Formula	Space group	Method	Result	measured
B19 WIr	Pmma	GGA-PBEsol	lattice constant a 4.446 Å; lattice constant b 2.759 Å; lattice constant c 4.810 Å; density 21.17 g/cm³; mean distance to the nearest neighbour 2.714 Å	a = 4.452, b = 2.76, c = 4.811 Å (on the paper's own axes)
Sr3BiNiO6	C2/c	PBE+U	lattice constant a 9.760 Å; lattice constant b 10.13 Å; lattice constant c 7.029 Å; β of the conventional cell 93.00 °	-